DFT-r2SCAN predicts that LaSc3O6 [Ia-3] has an average volume per atom of 13 Å³/atom.
DFT-r2SCAN predicts that Ni2In-type CaF2 has an average volume per atom of 12 Å³/atom. When CaF2 (Fm-3m) is measured, the volume is 13.58 Å³/atom (diffraction).
r2SCAN+rVV10 predicts that Rh2SiSe5 [P-1] has an average volume per atom of 20 Å³/atom.
DFT-r2SCAN gives the zirconium niobium oxide ZrNb2O5 [P-1] an average volume per atom of 13 Å³/atom.
r2SCAN+rVV10 gives the yttrium scandium zirconium phosphide Y2Sc2ZrP3 [C2/m] an average volume per atom of 22 Å³/atom.
DFT-r2SCAN gives the gallium oxide Ga2O3 [I4/m] an average volume per atom of 14 Å³/atom. In the lab, Ga2O3 (C2/m) shows a volume of 10.44 Å³/atom (273 K, diffraction).
DFT-r2SCAN predicts that HfMnNiZn2Ge4 [P-4m2] has an average volume per atom of 16 Å³/atom.
DFT-r2SCAN predicts that the iron cobalt aluminum silicide Fe8Co2Al9Si [P4/m] has an average volume per atom of 12 Å³/atom.
r2SCAN+U predicts that the lutetium nickel oxide Lu2NiO4 [P21/c] has an average volume per atom of 12 Å³/atom.
r2SCAN+rVV10 gives BaYAuTe2Se [Cmcm] an average volume per atom of 30 Å³/atom.
DFT-r2SCAN predicts that ZnWSiN4 [Pm] has an average volume per atom of 10 Å³/atom.
DFT-r2SCAN predicts that the thorium carbide ThC [C2/m] has an average volume per atom of 20 Å³/atom. In the lab, ThC (Fm-3m) shows a volume of 24.46 Å³/atom (diffraction).
r2SCAN+rVV10 gives the copper oxide Cu2O3 [R-3c] an average volume per atom of 9 Å³/atom.
DFT-r2SCAN predicts that the samarium silver uranium oxide SmAgUO5 [Pbca] has an average volume per atom of 15 Å³/atom.
DFT-r2SCAN predicts that Zr2Mn3Ga [P63/mmc] has an average volume per atom of 17 Å³/atom.
r2SCAN+rVV10 gives the gold molybdenum sulfide Au2MoS4 [P-1] an average volume per atom of 21 Å³/atom.